At the GFN1-xTB (tight binding) level, orthorhombic W2MoVS8 (#25) (-2% biaxial strain in the (010) plane) shows a volume of 16.1 Å³/atom.

According to DFT (PBE), K2La2Ti3O10 (I4/mmm) has a volume of 13.5 Å³/atom.

According to PET-OMat-S+D3(BJ) (machine-learned potential), cubic Mg3ZnTe4 (#215) (+2% biaxial strain in the (111) plane) has a volume of 32.5 Å³/atom.

At the PET-OMat-S (machine-learned potential) level, hexagonal La2Sn (#194) shows a volume of 32.1 Å³/atom.

At the DFT-LDA level, graphite (C) (P63/mmc) shows a volume of 8.6 Å³/atom. In experiments on it, the volume is 8.82 Å³/atom (diffraction).

According to DFT (PBE), orthorhombic NbWMoSi6 (#42) (-2.4% biaxial strain in the (001) plane) has a volume of 13.4 Å³/atom.

According to MACE-MPA-0 (machine-learned potential), triclinic GaSiGe2 (#1) (P1 order with 50% unlike pairs) has a volume of 18.4 Å³/atom.

At the MACE-MPA-0 (machine-learned potential) level, NbW3CN3 (Cm) (-3% biaxial strain in the (001) plane) shows a volume of 9.9 Å³/atom.

At the SevenNet-0 (machine-learned potential) level, tetragonal AuMnSb (#119) (remark: doubtful) shows a volume of 22.5 Å³/atom. Measurements on AuMnSb (F-43m) find a volume of 21.58 Å³/atom (diffraction).

According to DFT (PBEsol), orthorhombic MgLaLuGe2 (#65) has a volume of 22.8 Å³/atom.

According to PBE+U, wurtzite zinc oxide (+1.6% uniaxial strain along [1-100]) has a volume of 11.8 Å³/atom. When unstrained ZnO (P63mc) is measured, the volume is 11.90 Å³/atom (293 K, diffraction).

At the optB88-vdW level, tetragonal Ca2CdSnCl8 (#99) shows a volume of 28.0 Å³/atom.

According to DFT (PBE), Ba2YNbO6 (Fm-3m) (+1.5% biaxial strain in the (110) plane) has a volume of 15.7 Å³/atom. Experiment gives unstrained Ba2YNbO6 (Fm-3m) a volume of 14.99 Å³/atom (diffraction).

At the DFT (PBEsol) level, kesterite-type CZTS (+1% biaxial strain in the (001) plane) shows a volume of 19.6 Å³/atom. As measured, unstrained Cu2ZnSnS4 (I-4) has a volume of 20.02 Å³/atom (293 K, diffraction).

At the LAK level, orthorhombic TiSi (titanium monosilicide) (#65) shows a volume of 14.7 Å³/atom.

According to DFT (PBE), tetragonal Pb2RuSnO6 (#87) has a volume of 13.4 Å³/atom.

According to GFN1-xTB (tight binding), monoclinic NiTi2S2Se2 (#8) (remark: doubtful: it relaxed to a cell whose proportions differ from the given one's by over 8%) has a volume of 17.6 Å³/atom.

At the DFT (PBEsol) level, orthorhombic Al2SiO5 (#63) shows a volume of 9.3 Å³/atom. As measured, Al2SiO5 (P-1) has a volume of 9.17 Å³/atom (298 K, diffraction).

According to MACE-MPA-0 (machine-learned potential), orthorhombic CoCu (#65) (at 5 GPa) has a volume of 11.3 Å³/atom.

According to DFT (PBE), tetragonal Sr2NbTiO6 (#123) has a volume of 12.8 Å³/atom.

At the PBE+D3 level, monoclinic GaAl2BAs4 (#8) (at 1 GPa) shows a volume of 20.7 Å³/atom.

According to DFT (PBEsol), tetragonal Al2HfCN2 (#139) has a volume of 10.0 Å³/atom.

According to MACE-MPA-0 (machine-learned potential), Lu2ScAlO6 (I4/m) has a volume of 11.1 Å³/atom.

At the DFT-LDA level, wurtzite AlAs (P63mc) shows a volume of 22.3 Å³/atom. In the lab, AlAs (F-43m) shows a volume of 22.67 Å³/atom (diffraction).